Simulation summary

ordered RhPt2Ge0.5Si0.5 (space group #8) | DFT-r2SCAN | net magnetic moment 0.00 μB/atom
Ni2Ce3B2N3 (space group #139), non-spin-polarized | DFT-r2SCAN | density 7.79 g/cm³ | cohesive energy 6.02 eV/atom | states at Fermi level 1.117 per eV per atom
TlGa2F9 (space group P321) | r2SCAN+rVV10 | formation energy -2.62 eV/atom
Ir5Co2Fe (space group #71) | DFT-r2SCAN | formation energy 0.00 eV/atom
MgY3H4 (space group #123) | DFT-PBE | calculated band gap 0.00 eV
VOsLi2O6 (space group #146), transition: Néel | r2SCAN+U fit to orders, Monte Carlo | Néel temperature by the fit to orders 259 K
NiCaC2 (space group #76) | DFT-PBE | formation energy -0.18 eV/atom
TiBeC (space group P63/mmc) | DFT-r2SCAN | net magnetic moment 0.00 μB/atom
Th2Cu2ZnGe (space group Pmn21) | DFT-r2SCAN | shear modulus 41.2 GPa | Young's modulus 109 GPa
Pd3Fe5B (space group #189) | DFT-PBE | largest atomic moment 2.77 μB | magnetisation 0.00 T | size of the spin polarisation at Fermi level 0.0 % | lead of parallel spins over the best other order -13 meV per magnetic atom
PdTe2 (palladium ditelluride) (space group #164) | vdW-DF-cx | density 8.29 g/cm³ | energy above competing phases -45 meV/atom | states at Fermi level 0.50 per eV per atom; vs expt.: density = 8.33 g/cm³ (Cd(OH)2 (C6) type, single crystal, pycnometry)
FeNiOF3 (space group #4) | r2SCAN+U | largest atomic moment 3.83 μB | magnetisation 0.00 T | lead of parallel spins over the best other order -115 meV per magnetic atom
CuCe2As4 (space group #119) | DFT-PBE | density 7.11 g/cm³ | energy above competing phases -1 meV/atom | cohesive energy 4.35 eV/atom | states at Fermi level 0.49 per eV per atom
TiNa2PoO6 (space group #148) | DFT-r2SCAN | density 5.62 g/cm³ | cohesive energy 4.48 eV/atom
WO3 (tungsten trioxide) (space group #167) | DFT-r2SCAN | density 7.37 g/cm³ | energy above competing phases 40 meV/atom | cohesive energy 6.40 eV/atom; vs expt.: WO3 (P21/c): density = 7.16 g/cm³ (crystalline, approximate), cohesive energy = 2439.8 kJ/mol, or 6.3217 eV per atom (enthalpy of atomisation at 298.15 K)
PdGd (space group #221) | DFT-r2SCAN | formation energy -0.80 eV/atom; vs expt.: PdGd (Cmcm): formation enthalpy = -165 kJ/mol (by direct synthesis calorimetry)
Li4Ag2Ga (space group Cmmm) | r2SCAN+rVV10 | density 4.31 g/cm³ | energy above competing phases 56 meV/atom | cohesive energy 2.42 eV/atom | states at Fermi level 0.32 per eV per atom
Rb2CuSbCl6 (space group Fm-3m) | r2SCAN+rVV10 | formation energy -1.50 eV/atom
5H-CaAlSi (space group P-6m2) | DFT-r2SCAN | density 2.37 g/cm³ | energy above competing phases -3 meV/atom | cohesive energy 3.89 eV/atom | states at Fermi level 0.36 per eV per atom
TiIrCu (space group I4mm) | DFT-PBE | volume 14.2 Å³/atom
SrBaPBr (space group #160) | DD-RSH-CAM with spin-orbit coupling | calculated excess of the least direct gap over the band gap by DD-RSH-CAM 0.05 eV
Zr2MnCl6 (space group #156) | r2SCAN+U | largest atomic moment 4.45 μB | magnetisation 0.00 T | lead of parallel spins over the best other order -9 meV per magnetic atom
monoclinic cesium tetraiodocadmate (space group #11) | r2SCAN+rVV10 | density 4.43 g/cm³ | energy above competing phases -5 meV/atom | cohesive energy 2.59 eV/atom
MnTiB2O6 (space group #148) | r2SCAN+U | calculated band gap 2.36 eV
Rh2ScB2 (space group #70) | DFT-r2SCAN | net magnetic moment 0.00 μB/atom
CrCuSrF7 (space group #74) | DFT-r2SCAN | largest altermagnetic splitting 0.25 eV | mean altermagnetic splitting 0.055 eV | lead of the best altermagnetic order over the best other 0.3 meV per magnetic atom
Ac3CeBaO7 (space group #160) | DFT-r2SCAN | formation energy -3.45 eV/atom
InK3Br3Cl (space group #221) | DFT-r2SCAN | formation energy -1.73 eV/atom
Si4BiAs5 (space group #164) | DFT-HSE06 | calculated least direct gap 0.91 eV
V2TaFeO8 (space group #10) | r2SCAN+U (remark: the magnetic order is undecided) | net magnetic moment 0.25 μB/atom
SrAlSiH (space group P3m1) | DFT-HSE06 | net magnetic moment 0.00 μB/atom
U3BaCs4O12 (space group #204) | DFT-PBEsol | formation energy -2.79 eV/atom